{"compound": "TiZnIn2", "space_group": "P4/mmm, tetragonal", "method": "GGA-PBEsol", "volume [Å³/atom]": 18}
{"compound": "Cs4InF5", "space_group": "I4, tetragonal", "method": "r2SCAN-L", "volume [Å³/atom]": 25}
{"compound": "InGa2AlAs4", "space_group": "Pmm2, orthorhombic", "system": "+1.6% biaxial strain in the (001) plane", "method": "HSE", "volume [Å³/atom]": 25}
{"compound": "LaMnNbO6", "space_group": "P312, trigonal", "method": "r²SCAN", "volume [Å³/atom]": 13}
{"compound": "BaZn2GaSn", "space_group": "I4mm, tetragonal", "method": "vdW-DF-cx", "volume [Å³/atom]": 23}
{"compound": "LaPd4Au", "space_group": "Cmmm, orthorhombic", "method": "HSE12s+SOC", "volume [Å³/atom]": 19}
{"compound": "PbFCl-type LaSeF", "space_group": "P4/nmm", "method": "mBEEF", "volume [Å³/atom]": 21}
{"compound": "RbCd4P2As", "space_group": "R-3m, rhombohedral", "system": "+1.5% biaxial strain in the (0001) plane", "method": "r2SCANh", "volume [Å³/atom]": 26}
{"compound": "Sr3V2O8", "space_group": "R-3m", "system": "-2.4% biaxial strain in the (0001) plane", "experimental value": "unstrained Sr3V2O8 (R-3m): volume 14.10 Å³/atom (diffraction)", "method": "PET-OMAD-S+D3(BJ) (machine-learned potential)", "volume [Å³/atom]": 13}
{"compound": "CrB-type YSi", "space_group": "Cmcm", "system": "-1.5% uniaxial strain along [010]", "method": "optPBE-vdW", "volume [Å³/atom]": 22}
{"compound": "Ba2HfS2Te2", "space_group": "I4/mmm, tetragonal", "method": "GGA-PBEsol", "volume [Å³/atom]": 30}
{"compound": "Be4CdS5", "space_group": "I-4m2, tetragonal", "method": "DFT-LDA", "volume [Å³/atom]": 15}
{"compound": "TaV5", "space_group": "Cmmm, orthorhombic", "method": "MACE-MPA-0 (machine-learned potential)", "volume [Å³/atom]": 14}
{"compound": "CdAs2", "space_group": "I4122", "method": "HSE", "volume [Å³/atom]": 25}
{"compound": "NbCoGa2", "space_group": "P4/mmm, tetragonal", "system": "-2% uniaxial strain along [100]", "method": "GGA-PBEsol", "volume [Å³/atom]": 14}
{"compound": "rhombohedral BaTiO3", "system": "+2.25% uniaxial strain along [11-20]", "experimental value": "unstrained BaTiO3 (R3m): volume 12.84 Å³/atom (diffraction)", "method": "optB86b-vdW", "volume [Å³/atom]": 13}
{"compound": "CdZnSe2", "space_group": "Pmc21", "method": "HSE", "volume [Å³/atom]": 26}
{"compound": "Y4FeRuNi2", "space_group": "I4/mmm, tetragonal", "method": "r²SCAN", "volume [Å³/atom]": 19}
{"compound": "2H-WSe2", "system": "at 1 GPa", "experimental value": "WSe2 (P63/mmc) at ambient pressure: volume 20.26 Å³/atom (diffraction)", "method": "r2SCAN+D3(BJ)", "volume [Å³/atom]": 20}
{"compound": "Nb2WMoC4", "space_group": "P3m1, trigonal", "method": "DFT-LDA", "volume [Å³/atom]": 11}
{"compound": "VZn3", "space_group": "Pm-3m, cubic", "experimental value": "volume 14.24 Å³/atom (diffraction)", "method": "TM", "volume [Å³/atom]": 13}
{"compound": "CsBC", "space_group": "P-6m2", "method": "r²SCAN", "volume [Å³/atom]": 15}
{"compound": "Sr4P2ClBr", "space_group": "P2/m, monoclinic", "method": "GAM", "volume [Å³/atom]": 32}
{"compound": "Cd4BeTe5", "space_group": "R3m, rhombohedral", "method": "r²SCAN", "volume [Å³/atom]": 33}
{"compound": "Ca2Cu2Ga", "space_group": "C2/m, monoclinic", "method": "GGA-PBEsol", "volume [Å³/atom]": 20}
{"compound": "AgSbTe2", "space_group": "Pnma, orthorhombic", "experimental value": "AgSbTe2 (P4/mmm): volume 27.91 Å³/atom (293 K, diffraction)", "method": "MACE-MPA-0+D3(BJ) (machine-learned potential)", "volume [Å³/atom]": 31}
{"compound": "BaPd2Si", "space_group": "R-3m, rhombohedral", "method": "r²SCAN", "volume [Å³/atom]": 23}
{"compound": "zinc-blende ZnS", "experimental value": "volume 19.84 Å³/atom (diffraction)", "method": "GGA-PBEsol", "volume [Å³/atom]": 19}
{"compound": "LaBiO2Se", "space_group": "P21/m, monoclinic", "system": "+1.5% uniaxial strain along [001]", "method": "MACE-MPA-0 (machine-learned potential)", "volume [Å³/atom]": 22}
{"compound": "K2PtS2", "space_group": "Cmc21, orthorhombic", "system": "at 4 GPa", "experimental value": "K2PtS2 (Immm) at ambient pressure: volume 23.82 Å³/atom (diffraction)", "method": "vdW-DF3-opt1", "volume [Å³/atom]": 22}
{"compound": "Hf5BN4", "space_group": "I4/m, tetragonal", "system": "at 6 GPa", "method": "AM05", "volume [Å³/atom]": 11}
{"compound": "Mg2Bi2S4IBr", "space_group": "Cm, monoclinic", "method": "vdW-DF-cx", "volume [Å³/atom]": 24}